Computed values

Ga3Te (space group Fm-3m, no. 225)
functional: r²SCAN
remark: doubtful: it includes the strain energy of another functional's geometry
enthalpy of formation: 0.28 eV/atom

MnPd (space group C2/m, no. 12), external pressure of 12 GPa
functional: SCAN
DOS within ~0.4 eV of E_F: 0.535 states/eV per atom
maximum spin magnetic moment on a single atom: 3.821 μB
measured: MnPd (P4/mmm) at ambient pressure: ordered moment 4.4 μB (for Mn, neutron diffraction)

BiFe2AlO6 (space group R3)
functional: PBE
effective mass of electrons: 1.72 m_e

In4PAs2Sb (space group I-42m)
functional: GFN1-xTB (tight binding)
mean atomic volume: 29.1 A^3/atom

LiNbSe3 (space group R-3c), at 4 GPa
functional: r²SCAN
DOS within ~0.2 eV of E_F: 0.129 states/eV per atom

CdGePSb (space group R3m, no. 160), at the lattice parameters of CdGePAs
functional: rev-vdW-DF2
mean magnitude of the group velocity on the Fermi surface: 3.866 10⁵ m/s

defect chalcopyrite cadmium gallium telluride (space group I-4, no. 82), +3.6% biaxial strain parallel to (001)
functional: PBEsol
out-of-plane strain normal to (001): -4.063 %

VNbMo2O10 (space group P4mm), +1.2% shear strain between [001] and [100]
functional: PBEsol
net spin moment: 0.02 μ_B/atom

O5TaV (space group Pmm2, no. 25)
functional: PBEsol
mean atomic volume: 12.9 A^3/atom
measured: O5TaV (Pnma): volume 16.19 Å³/atom (diffraction)

BiLi2NbO6 (space group R-3, no. 148), +0.75% biaxial strain parallel to (0001)
functional: SevenNet-0 (machine-learned potential)
strain energy per atom: 0.716 meV atom⁻¹
⟨σ_∥⟩ (tension positive): 1.296 GPa

Hf2CoNi3Si4 (space group C222), -1.5% biaxial strain in the (001) plane
functional: PBE
cell length a: 5.214 Å
cell length b: 9.550 Å
unit-cell parameter c: 5.369 Å
mass per unit volume: 8.750 g cm⁻³
⟨d_NN⟩: 2.363 Å
minimum first-shell distance around Ni: 2.246 Å

CoMn2Ni4Pt (space group Pmm2, no. 25)
functional: PET-OMat-S (machine-learned potential)
enthalpy of formation: -0.14 eV/atom

Sr3TiRuO7 (space group I4mm)
functional: SevenNet-0 (machine-learned potential)
mean atomic volume: 13.4 A^3/atom

barium aluminum tantalate (space group P4/mmm, no. 123), applied [100]–[001] shear of +5.4%
functional: r²SCAN
⟨d_NN⟩: 2.121 Å
minimum first-shell distance around Al: 2.003 Å
d_max from Al to its first coordination shell: 2.033 Å

Br6CaCs2Sn (space group P4/mmm, no. 123), external pressure of 1 GPa
functional: PBE
mean atomic volume: 38.1 A^3/atom

Hg4MgSe3Te2 (space group R3m, no. 160)
functional: PET-OMat-S (machine-learned potential)
Voigt–Reuss–Hill shear modulus: 13.53 GPa
VRH Young's modulus: 36.25 GPa
elastic tensor component C11: 61.92 GPa
elastic tensor component C12: 29.24 GPa
elastic tensor component C13: 23.63 GPa
elastic tensor component C33: 62.50 GPa